[DD-RSH-CAM] CO2 (carbon dioxide) (Pa-3): calculated bandgap energy = 12.67 eV
[HISS] Nb-Ta compound Nb5Ta2 (R-3m): electronic density of states near the Fermi level (within about 0.2 eV) = 1.083 states/eV per atom
[DFT-PBEsol] WSi3C4 (Amm2), under biaxial strain of -4.5% in the (001) plane, other dimensions fixed: lowest q = 0 optical phonon frequency ν_opt (minus sign if imaginary) = 119.3 1/cm
[r2SCAN+D3(BJ)] Hf2Se3Te (Cm), under 8 GPa: cell length a = 13.39 Å, b = 3.657 Å, unit cell dimension c = 6.342 Å, density = 8.755 g/cc, mean nearest-neighbour distance = 2.646 Å, d_min(Se–first shell) = 2.601 Å
[PBEsol+DMFT] zirconium vanadium carbide ZrV2C2 (R-3m): calculated bandgap energy = 0.00 eV
[DFT-PBEsol] Y2Se3 (C2/c): conduction-band effective mass = 0.34 m_e
[DFT-HSE06] Ti-Ru-Zn compound Ti2RuZn (P4/mmm), +1% uniaxial strain parallel to [001] (remark: without LO-TO splitting): ω_max(Γ) = 313 1/cm
[PET-OMat-S (machine-learned potential)] ruthenium nickel silicide RuNiSi2 (P4mm): lowest q = 0 optical phonon frequency ν_opt (minus sign if imaginary) = 152.9 1/cm
[Hartree-Fock] indium gallium aluminum arsenide In2GaAl3As6 (P3m1): calculated bandgap energy = 6.78 eV
[DFT-HSE06] Tl2H2I3Br (Fmm2), -1% biaxial strain parallel to (001): calculated bandgap energy = 2.83 eV
[optB88-vdW] MnSi (Pm-3m): V/N = 11.2 Å³ per atom; vs expt.: MnSi (P213): volume = 11.84 Å³/atom (diffraction)
[DFT-r2SCAN] Hf-Rh-Cd compound Hf4RhCd (P4/mmm): ρλ along the c-axis = 32.45 10⁻¹⁶ Ω m²
[HISS+SOC] W2N (ditungsten nitride) (Pnnm), cell parameters taken from Nb2N: electronic density of states near the Fermi level (within about 0.2 eV) = 0.394 states/eV per atom
[r2SCAN+rVV10] Al2Mg2Te4Se (P-3m1), -0.5% uniaxial strain parallel to [1-100]: calculated minimum direct band gap = 1.462 eV
[DFT-r2SCAN] Ti-W-Zn compound Ti3W2Zn (Cmmm): formation energy per atom = -0.04 eV/atom
[DFT-HSE06] Nb2AsP (Pc), shear strain of +1.8% between the [100] and [010] directions: calculated bandgap energy = 0.00 eV